Simulation summary

With GFN1-xTB (tight binding), we obtain for GaAl2As3 (P3m1) (-1% biaxial strain in the (10-10) plane) an energy relative to the unstrained structure of 1.579 meV per atom and a mean biaxial stress (tension positive) of -1.140 GPa.
Calculations on monoclinic ordered In$_{0.25}$Ga$_{0.25}$Al$_{0.5}$Sb$_{0.5}$As$_{0.5}$ (#8) (+3.6% uniaxial strain along [010]) with DFT-PBEsol yield an energy relative to the unstrained structure of 7.995 meV per atom and a uniaxial stress σ (positive in tension) of 2.582 GPa.
Calculations on monoclinic Ag$_3$GaP$_2$O$_8$ (#12) with DFT-PBEsol (remark: without LO-TO splitting) yield a highest Γ-point phonon frequency of 1097 cm-1.
With r2SCAN+D3(BJ), we obtain for trigonal ordered HfS$_{0.5}$SeTe$_{0.5}$ (#156) a formation energy from the elements of -1.5 eV atom⁻¹.
With DFT-PBEsol, we obtain for rhombohedral SnHg$_2$Zn$_2$Te$_5$ (#160) an atomic volume of 33 Å3/atom.
Calculations on trigonal BaPtWO$_6$ (#149) with WC yield a calculated direct band gap of 1.767 eV.
Calculations on α-LiMgN (#216) with GW (G0W0 from PBE) yield a calculated direct band gap of 3.735 eV. Experiment gives LiMgN (alloy, Fm-3m) a band gap of 3.3 eV.
Calculations on monoclinic LiO$_8$ (#5) (-2.4% biaxial strain in the (001) plane) with OFR2 yield a calculated bandgap of 0.0 eV.
Calculations on rhombohedral ordered Si$_{0.5}$Ge$_{0.5}$ (#166) with GFN1-xTB (tight binding) yield a min. optical phonon freq. at Γ (imag. as negative) of 48.44 cm-1.
Calculations on orthorhombic ordered Hg$_{0.5}$Zn$_{0.5}$S (#31) with DFT-PBEsol yield a K$_0$ of 68 GPa.
Calculations on rhombohedral ordered PbSnS$_{1.5}$Se$_{0.5}$ (#166) (-4.5% uniaxial strain along [0001], other dimensions held) with r2SCAN+rVV10 yield an energy relative to the unstrained structure of 14.28 meV per atom and a uniaxial stress σ (positive in tension) of -3.991 GPa.
Calculations on hexagonal Ca$_3$Mg$_3$Zn$_2$ (#189) with r2SCAN+D3(BJ) yield an electronic density of states near the Fermi level (within about 0.2 eV) of 0.658 states/eV per atom.
Calculations on Sc4BiSb3S4 (I4mm) with r2SCAN+SOC yield a formation energy from the elements of -1.4 eV atom⁻¹.
With hybrid DFT (HSE06), we obtain for Co2Pt8ZnCd (I4/mmm) a net magnetization of 0.5 μB/atom.
With PET-OMAD-S (machine-learned potential), we obtain for orthorhombic MgSe (#36) a Debye temperature (elastic) of 210.4 K.
With DD-r2SCANH, we obtain for 8H-SiC a calculated bandgap of 3.0 eV. Experimentally, it has a band gap of 2.86 eV (8H, indirect, exciton gap).
With DFT-PBEsol, we obtain for orthorhombic CaZn$_5$O$_6$ (#21) an electron effective mass m* of 0.22 m_0.
Calculations on hexagonal BaMgCd (#187) with DFT (LDA) (remark: doubtful: it relaxed to a cell whose proportions differ from the given one's by over 8%) yield an atomic volume of 30 Å3/atom.
With BEEF-vdW, we obtain for CuAgIn2Se2Te2 (P1) (remark: without LO-TO splitting) a highest Γ-point phonon frequency of 182 cm-1.
Calculations on triclinic Rb$_2$InBiBr$_5$Cl (#1) with hybrid DFT (HSE06) yield a mass per unit volume of 3.813 g/cm3, a mean nearest-neighbor separation of 2.978 Å, a cell parameter a of 8.332 Å, a length of lattice vector b of 8.352 Å, a c-axis length of 8.208 Å and a mean nearest-neighbor distance d$_{NN}$(Cl) of 2.725 Å.
Calculations on MgS2 (Pa-3) with hybrid DFT (HSE06) yield a calculated direct band gap of 3.842 eV.
Calculations on B2 NiAl (#221) (+6.75% shear strain between [001] and [110]) with DFT (r2SCAN) yield a calculated bandgap of 0.0 eV. In the lab, unstrained NiAl (CsCl structure, Pm-3m) shows a band gap of 0 eV (metallic, no gap).
Calculations on tetragonal ordered V$_2$Si$_{0.25}$Ge$_{0.75}$ (#89) (on the lattice of Mo8SiGe3) with hybrid DFT (HSE06) yield an electronic density of states near the Fermi level (within about 0.4 eV) of 0.559 states/eV per atom.
With DFT-PBEsol, we obtain for rhombohedral TiMo$_2$Si$_2$C$_5$ (#160) (-2% biaxial strain in the (0001) plane) an atomic volume of 11 Å3/atom.